Simulation summary

YGa3Te4 in I422 was studied in SevenNet-0 (machine-learned potential) (remark: without LO-TO splitting), where its top zone-centre optical mode equals 185 1/cm. Within rVV10, Li5TaO5 in C2/m (ε_[100] = -0.75%, uniaxial) is found to have an E_strain of 0.316 meV/atom and a uniaxial tensile stress (negative in compression) of -1.066 GPa. Within r2SCAN+SOC, Sn5Si7 in Cm (+1% (001) biaxial strain) is found to have a density of states N(E) averaged over approximately EF ± 0.4 eV of 0.057 states/eV per atom. cadmium sulphide (CdS) in P6_3mc (lattice parameters set to CdSe values) was studied in r2SCAN meta-GGA, where its calculated energy gap equals 1.3 eV. When unstrained CdS (P63mc) is measured, the band gap is 2.58 eV (at 1.3 K). SrPbZr2O6 in I-42m was studied in GGA-PBE (remark: doubtful), where its orientationally averaged effective hole mass (harmonic average) equals 1.595 mₑ. La4Zr3O12 in R-3 (+1% biaxial strain in (0001), no Poisson relaxation) was studied in GGA-PBEsol, where its orientationally averaged effective hole mass (harmonic average) equals 1.087 mₑ, its E_strain equals 3.304 meV/atom and its mean in-plane normal stress in the tension-positive convention equals 4.195 GPa. lithium tantalate (LiTaO3) in Cmcm was studied in MACE-MPA-0 (machine-learned potential), where its relative energy E_rel (reference: Pnma structure) equals 56.97 meV/atom. Within GGA-PBE, AgInTe2 in R3m is found to have a volume per atom of 35 Å3/atom. Measurements on AgInTe2 (I-42d) find a volume of 33.02 Å³/atom (diffraction). Within DFT-LDA, rock-salt VN in Fm-3m is found to have a density of states N(E) averaged over approximately EF ± 0.2 eV of 0.799 states/eV per atom and a Fermi-surface average of vF of 4.578 10⁵ m/s. Within GGA-PBEsol, Cu2GaAlO4 in P-3m1 (-3% biaxial strain in (0001), no Poisson relaxation) is found to have an average nearest-neighbor distance ⟨dNN⟩ of 1.855 Å, a d_min(Cu–first shell) of 1.832 Å and a maximum first-shell bond length around copper of 1.838 Å. FeCo2Pt in Fm-3m was studied in DFT-LDA, where its volume per atom equals 12 Å3/atom. Within GGA-PBEsol, YAl3N4 in C2/m (lattice parameters set to YSc3N4 values) is found to have an orientationally averaged effective hole mass (harmonic average) of 0.410 mₑ.